GGA-PBEsol run on tetragonal CdZnPt8Co2 [I4/mmm, #139] finished: electronic density of states near the Fermi level (within about 0.4 eV) = 0.835 states/eV per atom, DOS spin polarization near EF = -26.15 %, highest spin moment of any atom = 1.997 Bohr magnetons
GGA-PBEsol run on monoclinic Nb5W [C2/m, #12] (remark: without LO-TO splitting) finished: top zone-centre optical mode = 225 1/cm
GGA-PBEsol run on K2Li2SSe [P4mm] finished: elastic stiffness c33 = 43.28 GPa, elastic stiffness c44 = 15.01 GPa, Poisson's ratio (Voigt–Reuss–Hill average) = 0.243, polycrystalline longitudinal sound velocity = 4.561 km s⁻¹, vt (polycrystal) = 2.656 km s⁻¹, Debye temperature ΘD from the average sound velocity = 311.0 K
optPBE-vdW run on trigonal SbS [P-3m1, #164] finished: wavenumber of the lowest-lying optical phonon at the Brillouin zone centre (negative if imaginary) = 15.67 1/cm
HSE06 run on rhombohedral stannic sulfide [R-3m, #166] finished: calculated band gap = 1.96 eV [measured: SnS2 (hexagonal, P-3m1): band gap 2.3 eV]
HSE06 run on rhombohedral Ga4C3 [R-3m, #166], -1.6% (0001) biaxial strain finished: calculated lowest direct bandgap = 2.245 eV, E_strain = 8.744 meV atom⁻¹, mean in-plane normal stress in the tension-positive convention = -7.328 GPa
r²SCAN run on BaZn2Al3 [P6/mmm] finished: formation energy from the elements = -0.23 eV/atom
r²SCAN run on Sc2PN [P4/mmm] finished: electronic density of states near the Fermi level (within about 0.2 eV) = 0.060 states/eV per atom
PET-MAD-S 1.6 (machine-learned potential) run on orthorhombic Sn2Ge2SSe2Te [Pmm2, #25] (remark: without LO-TO splitting) finished: top zone-centre optical mode = 212 1/cm
r²SCAN run on monoclinic ordered Sn0.25Ge0.75S [Pm, #6], +2.4% (001) biaxial strain finished: calculated lowest direct bandgap = 1.610 eV [measured: Sn0.25Ge0.75S (Pnma): smallest direct gap 1.43 eV (nanostructure, diffuse reflectance)]
GGA-PBEsol run on orthorhombic Ag3MnCa2Ge4 [C222, #21] finished: formation energy from the elements = -0.33 eV/atom
MGGAC run on MnZnTe2 [P-4m2] finished: highest spin moment of any atom = 4.272 Bohr magnetons
WC run on tetragonal IrLaNaSr2 [P4/mmm, #123] finished: electronic density of states near the Fermi level (within about 0.2 eV) = 0.618 states/eV per atom
r²SCAN run on rhombohedral In2CdGeO6 [R-3, #148] finished: orientationally averaged effective hole mass (harmonic average) = 1.627 mₑ, GH = 69.39 GPa, modulus of elasticity (Hill average) = 180.8 GPa, elastic stiffness c11 = 299.9 GPa, elastic stiffness c12 = 141.5 GPa
HSE06 run on chalcopyrite CGSe, uniaxial strain ε = +1.6% along [100] finished: lattice parameter c = 11.04 Å, calculated density = 5.429 g/cm^3, mean nearest-neighbor separation = 2.434 Å, shortest Se nearest-neighbour distance = 2.430 Å, longest center-to-vertex distance in the Se coordination polyhedron = 2.443 Å, mean transverse strain ε_trans = -0.559 % [measured: unstrained CuGaSe2 (chalcopyrite, I-42d): a = 5.618, c = 11.01 Å (298 K), density 5.56 g/cm³]
vdW-DF run on hexagonal Ba2Zn2SiPb [P-6m2, #187] finished: elastic stiffness c33 = 47.54 GPa, elastic stiffness c44 = 22.67 GPa, Poisson's ratio (Voigt–Reuss–Hill average) = 0.225, polycrystalline longitudinal sound velocity = 3.357 km s⁻¹, vt (polycrystal) = 2.000 km s⁻¹, Debye temperature ΘD from the average sound velocity = 206.5 K